TiMoTaC3 (C2/m) by WC (remark: doubtful: it includes the strain energy of another functional's geometry) => energy per atom referenced to the Imm2 atomic arrangement 3.331 meV/atom
Zr3VIn2C2 (P3m1) by HSE06 => lowest ω_opt(Γ) (< 0 if imaginary) 65.97 1/cm
Pb3O4 (Pbam), at 6 GPa by GGA-PBEsol => direction-averaged hole mass m_h (harmonic mean) 0.282 m_0
N (elemental nitrogen) (P21), at 3 GPa by LAK => calculated E_gap 7.0 eV; vs lab value: N2 (Pa-3): optical gap 8.5 eV (film, 6 K, VUV absorption)
LaTiNi (Pnma) by r²SCAN => compression modulus 73 GPa
HfMn3Zn8 (P3m1) by GGA-PBEsol => V/N 14 Å^3/atom
SrO (strontium monoxide) (P63/mmc), +2% biaxial strain in the (11-20) plane by LDA => V/N 16 Å^3/atom; vs lab value: unstrained SrO (Fm-3m): volume 17.18 Å³/atom (diffraction)
Pb2FeAsO6 (Fm-3m) by HSE06 (remark: not the ground state) => largest local magnetic moment (spin contribution) 4.206 μ_B
CoAu5Ga2Bi2 (P3m1) by MACE-MPA-0 (machine-learned potential) => compression modulus 65 GPa
InAl4BP6 (Cm) by GGA-PBEsol => calculated E_gap 0.7 eV
MoPd8 (I4/mmm) by MACE-MPA-0 (machine-learned potential) => compression modulus 173 GPa
Li4IrAuIn2 (P-6m2) by r²SCAN (remark: doubtful) => average DOS within approximately ±0.2 eV of the Fermi level 0.370 states/eV per atom
ordered Pb2Cu2Te0.5S0.5Se2 (P-1) by GGA-PBEsol => V/N 23 Å^3/atom
NbAs2 (niobium diarsenide) (C2/m), started as C2 by MACE-MPA-0 (machine-learned potential) => formation energy from the elements -0.5 eV per atom
La2AsN (R-3m) by r²SCAN => ρ_calc 6.449 g cm⁻³, average nearest-neighbour interatomic distance 2.807 Å
Ga4Al2N5As (Cm) by GGA-PBEsol => V/N 13 Å^3/atom